Computed values

Compound  Space group  experiment  Functional  Shear modulus μ [GPa]  Young's modulus E [GPa]  Poisson ratio (ν)  Crystal density [g/cm^3]  Hydrostatic bulk modulus [GPa]  Ranganathan–Ostoja-Starzewski anisotropy index
CuMnGaO4  P4122  -  r2SCAN+U  65.6  175  0.34  5.81  178  0.41
Ni6SbTe2  I4mm  -  r2SCAN meta-GGA  46.9  125  0.33  8.88  119  0.37
BaAgScF6  P-31c  -  r2SCAN meta-GGA  12.5  34.7  0.38  4.14  47.0  2.8
LiAsF6  R-3  -  r2SCAN meta-GGA  21.5  48.8  0.13  3.53  20.2  0.89
Ca2RuRh3Si4  P-4m2  -  r2SCAN meta-GGA  79.8  198  0.24  5.99  126  0.32
YMg2Au8  C2/m  -  r2SCAN meta-GGA  27.7  76.9  0.39  14.2  113  0.70
MgPd5Ag2  I4/mmm  -  r2SCAN meta-GGA  45.5  123  0.35  10.3  141  1.4
Sr3CdPtO6  R-3c  -  r2SCAN meta-GGA  60.0  154  0.28  7.07  115  0.11
Ta8N  P42/mnm  -  r2SCAN meta-GGA  81.8  219  0.34  16.2  225  0.16
FeCr(PO4)2  P21/m  -  r2SCAN+U  61.4  145  0.18  3.73  75.6  0.20
CoPd2Te2  Ibam  -  r2SCAN meta-GGA  40.4  107  0.32  9.54  97.0  0.50
Ba3Al3As5  R-3c  density 4.499 g/cm³ (rhombohedral, 200 K, from X-ray cell)  r2SCAN+rVV10  20.4  52.3  0.28  4.50  40.2  0.58
V7P4  C2/m  -  r2SCAN meta-GGA  125  313  0.25  5.74  211  0.11
Ba2ZnSb  Amm2  -  r2SCAN+rVV10  16.5  41.5  0.26  5.20  28.6  0.57
AgBiS2  R-3m  AgBiS2 (matildite, P-3m1): density 6.99 g/cm³ (calculated from X-ray cell)  r2SCAN meta-GGA  18.3  50.3  0.38  7.11  66.8  0.66
KErTe2  R-3m  -  r2SCAN+rVV10  21.3  52.8  0.24  5.60  33.1  0.83
C9H8N4  P42/n  -  r2SCAN+rVV10  4.3  11.3  0.33  1.29  10.9  2.3
AuGa  Pnma  -  r2SCAN meta-GGA  27.6  75.8  0.37  12.5  98.3  3.0
CsCl-type SrO  -  SrO (Fm-3m): bulk modulus 91 GPa; SrO (cubic, Fm-3m): shear modulus 59 GPa (polycrystal, 293 K), Young's modulus 143 GPa (293 K, polycrystal average from single-crystal data), Poisson's ratio 0.21 (polycrystal, 293 K); SrO (rock-salt, Fm-3m): density 5.1 g/cm³  r2SCAN meta-GGA  34.2  92.3  0.35  5.76  102  67
Y2MgRu  P4/mmm  -  r2SCAN meta-GGA  28.6  73.7  0.29  5.20  53.2  1.7
BiSc4Te3  I4/mmm  -  r2SCAN+rVV10  35.8  91.6  0.28  6.27  69.1  2.2
Bi2SiO5  Cmc21  Bi2SiO5 (monoclinic ferroelectric, Cc): bulk modulus 69 GPa (300 K, high-pressure synchrotron powder XRD)  r2SCAN meta-GGA  51.3  125  0.22  7.82  74.4  0.30
La4MgFe  F-43m  -  r2SCAN meta-GGA  13.4  34.9  0.30  5.69  29.1  0.06
La3Ir2  R-3  -  r2SCAN meta-GGA  14.4  40.3  0.40  9.97  68.1  0.51